Computed values

When unstrained Fe3Sn (P63/mmc) is measured, the ordered moment is 2.27 μB (single crystal, for Fe, 2 K, SQUID saturation magnetisation per Fe). r2SCAN predicts that D019 Fe3Sn in P63/mmc (-1% uniaxial strain along [1-100]) has an electronic density of states near the Fermi level (within about 0.2 eV) of 0.530 states/eV per atom, a spin polarization around the Fermi energy of -31.29 % and a max. atomic spin moment m_s of 2.793 Bohr magnetons.
r2SCAN predicts that intermetallic Ti₄CuAg in #123 (lattice fixed to that of Ti₄AuAg) has an electronic density of states near the Fermi level (within about 0.2 eV) of 0.590 states/eV per atom, a Drude plasma energy ħω_p averaged over directions of 2.901 eV, a bare in-plane plasma frequency ω_p,ab of 3.058 eV, an intraband plasma energy for polarisation parallel to the c axis of 2.560 eV, a (ρλ)_avg over directions of 19.10 10⁻¹⁶ Ω m² and a ρ_0λ within the basal plane of 17.09 10⁻¹⁶ Ω m².
mBEEF predicts that intermetallic MgPt₂Ni in #65 (shear strain of +4.5% between the [010] and [100] directions) has an electronic density of states near the Fermi level (within about 0.2 eV) of 0.534 states/eV per atom, a ⟨v_F⟩ of 4.876 10⁵ m/s, a spin polarization around the Fermi energy of -36.01 %, a max. atomic spin moment m_s of 0.906 Bohr magnetons, a strain energy per atom of 10.85 meV atom⁻¹ and a τ_shear of 5.507 GPa.
MS2 predicts that Y₂AlSi₂ (yttrium aluminum silicide) in #71 (-1% (001) biaxial strain) has an electronic density of states near the Fermi level (within about 0.2 eV) of 0.426 states/eV per atom.
optB88-vdW predicts that Lu2SiSe in P4/mmm has an electronic density of states near the Fermi level (within about 0.2 eV) of 0.197 states/eV per atom and a ⟨v_F⟩ of 5.677 10⁵ m/s.
PBEsol predicts that intermetallic LaY₄Cd in #123 has an electronic density of states near the Fermi level (within about 0.2 eV) of 1.436 states/eV per atom, a Voigt–Reuss–Hill shear modulus of 23.33 GPa, a Young's modulus E in the Hill approximation of 59.24 GPa, an elastic stiffness coefficient c11 of 75.48 GPa, an elastic stiffness coefficient c12 of 18.21 GPa and an elastic stiffness coefficient c13 of 35.78 GPa.
LDA gives At₃Ga₂ in #141 (remark: doubtful) an electronic density of states near the Fermi level (within about 0.2 eV) of 0.151 states/eV per atom.
PBEsol predicts that intermetallic MgTa₂Zr in #99 has an electronic density of states near the Fermi level (within about 0.2 eV) of 0.944 states/eV per atom, a Drude plasma energy ħω_p averaged over directions of 4.687 eV, a bare in-plane plasma frequency ω_p,ab of 5.434 eV, a (ρλ)_avg over directions of 10.10 10⁻¹⁶ Ω m², a ρ_0λ within the basal plane of 7.474 10⁻¹⁶ Ω m² and a bulk resistivity × MFP, c direction of 33.98 10⁻¹⁶ Ω m².
r2SCAN gives Ti₆GaAs₂ (titanium gallium arsenide) in #189 an electronic density of states near the Fermi level (within about 0.2 eV) of 0.399 states/eV per atom.
PBEsol+SOC predicts that MoNbPt₂Rh₂Zn₂ in #21 has an electronic density of states near the Fermi level (within about 0.2 eV) of 0.713 states/eV per atom.
PBEsol predicts that Cu3Au-type CdPt₃ (remark: doubtful) has an electronic density of states near the Fermi level (within about 0.2 eV) of 0.975 states/eV per atom and a ⟨v_F⟩ of 3.999 10⁵ m/s.
SCAN predicts that GeSiTa₂Zr₂ in #99 has an electronic density of states near the Fermi level (within about 0.2 eV) of 0.633 states/eV per atom.
In experiments on SrFeO3 (Pm-3m), the ordered moment is 2.7 μB (cubic perovskite, for Fe, spiral order, near-stoichiometric oxygen). r2SCAN gives cubic perovskite SrFeO3 in Pm-3m an electronic density of states near the Fermi level (within about 0.2 eV) of 0.167 states/eV per atom, a spin polarization around the Fermi energy of 13.05 % and a max. atomic spin moment m_s of 3.279 Bohr magnetons.
LDA predicts that intermetallic BaPtCd₃ in #107 has an electronic density of states near the Fermi level (within about 0.2 eV) of 0.481 states/eV per atom.
r2SCAN+SOC predicts that Ti3RuCN in Imm2 has an electronic density of states near the Fermi level (within about 0.2 eV) of 0.669 states/eV per atom.
OFR2 predicts that intermetallic V₃Pd₄ in #191 has an electronic density of states near the Fermi level (within about 0.2 eV) of 0.850 states/eV per atom.